[PET-MAD-S 1.6 (machine-learned potential)] rock-salt MgS [Fm-3m], at 15 GPa: isotropic average of the lattice thermal conductivity tensor at 300 K = 58.71 W/m·K, κl,avg (300 K, no isotope scattering) = 64.50 W/m·K
[DFT (PBEsol)] AlCNb [P4/nmm]: formation enthalpy = -0.29 eV/atom
[rSCAN] ordered Ga0.5Al0.5Sb [P-4m2], (001) in-plane biaxial strain of -1.2%: hole effective mass (harmonic mean over directions) = 0.129 m₀, strain energy = 2.356 meV atom⁻¹, avg. in-plane stress (+ = tension) = -1.153 GPa
[DFT (PBEsol)] Ga2AlP2As [Cm] (remark: without LO-TO splitting): highest-frequency Γ mode without LO–TO splitting = 429 1/cm
[AM05+SOC] N3Ta2V [P-6m2]: computed VBM–CBM gap = 0.00 eV
[DFT (LDA)] ordered Si0.5Sn0.5 [P-6m2], (0001) in-plane biaxial strain of -0.8% (remark: doubtful: the gap is so narrow that the bands may be crossed or inverted): computed direct band gap = 0.227 eV
[DFT (PBEsol)] delta-AuSn, (11-20) in-plane biaxial strain of -0.8%: out-of-plane strain normal to (11-20) = 0.940 %
[HSE06+D3(BJ)] rutile GeO2 [P42/mnm]: computed VBM–CBM gap = 3.52 eV; vs expt.: band gap = 4.68 eV (rutile)
[DFT (PBEsol)] B1 BrLi: atomic volume = 19.8 Å³ per atom; vs expt.: volume = 20.81 Å³/atom (diffraction)
[PET-OMAD-S (machine-learned potential)] ordered Cs0.5Rb0.5Cl [P4/mmm]: shear sound speed (polycrystalline) = 1.522 km/s, ΘD (elastic) = 149.9 K
[DFT (r2SCAN)] AlTi [P-3m1]: average DOS within approximately ±0.2 eV of the Fermi level = 0.706 states/eV per atom, average vF = 3.982 10⁵ m/s, ħω_p (directional average) = 4.524 eV, intraband plasma frequency ωp (E ∥ ab) = 5.242 eV, unscreened plasma frequency along c = 2.534 eV, ρ × λ (directional average) = 11.03 10⁻¹⁶ Ω m²
[DFT (PBEsol)] rhombohedral AlLaO3, external pressure of 9 GPa (remark: without LO-TO splitting): highest-frequency Γ mode without LO–TO splitting = 807 1/cm
[DFT (PBEsol)] L12 PdPt3: formation enthalpy = -0.02 eV/atom
[WC] Cu2HfTa [P-6m2]: computed VBM–CBM gap = 0.00 eV
[DFT (PBEsol)] ZrZn [Pm-3m]: cell length a = 3.294 Å, ρ_calc = 7.274 g/cm3, mean distance to the closest neighbouring atom = 2.853 Å; vs expt.: a = 3.336 Å (diffraction)
[DFT (PBEsol)] ordered Rb0.5K0.5MgF3 [Fm-3m]: bulk modulus = 74 GPa
[DFT (PBEsol)] CY2 [R-3m], (0001) in-plane biaxial strain of -3%: average DOS within approximately ±0.2 eV of the Fermi level = 0.829 states/eV per atom, average vF = 2.523 10⁵ m/s, ħω_p (directional average) = 2.943 eV, intraband plasma frequency ωp (E ∥ ab) = 3.295 eV, unscreened plasma frequency along c = 2.067 eV, ρ × λ (directional average) = 16.64 10⁻¹⁶ Ω m²
[DFT (PBEsol)] 3R delafossite CuO2Y: C44 = 13.41 GPa, Hill-averaged Poisson ratio = 0.374
[DFT (PBEsol)] Ca2CdPd2 [Immm]: average DOS within approximately ±0.2 eV of the Fermi level = 0.407 states/eV per atom, modulus of rigidity (Hill average) = 26.62 GPa, VRH Young's modulus = 70.60 GPa, Hill-averaged Poisson ratio = 0.326, longitudinal acoustic velocity (polycrystalline average) = 4.110 km/s, shear sound speed (polycrystalline) = 2.089 km/s
[DFT (PBE)] δ-H2Ti, (001) biaxial strain, ε∥ = +2%, ε⊥ = 0: average DOS within approximately ±0.2 eV of the Fermi level = 0.597 states/eV per atom, average vF = 1.861 10⁵ m/s, ħω_p (directional average) = 2.750 eV, intraband plasma frequency ωp (E ∥ ab) = 2.794 eV, unscreened plasma frequency along c = 2.660 eV, ρ × λ (directional average) = 12.16 10⁻¹⁶ Ω m²
[DFT (LDA)] ordered Cd0.5Mg0.5S0.5Se0.5 [P3m1]: computed direct band gap = 1.488 eV
[DFT (PBEsol)] WNb2 [P-3m1], on the lattice of WMo2: mean distance to the closest neighbouring atom = 2.710 Å, avg. NN distance at the Nb site (8 neighbors) = 2.715 Å
[PET-OMat-S (machine-learned potential)] AgCu2Sn [P-6m2]: modulus of rigidity (Hill average) = 13.59 GPa, VRH Young's modulus = 38.60 GPa, C11 = 90.63 GPa, C12 = 80.76 GPa, C13 = 66.13 GPa, C33 = 121.6 GPa
[DFT (PBEsol)] ordered Sc0.5Al0.5N [P4/nmm], (001) in-plane biaxial strain of +0.8%: bulk modulus = 213 GPa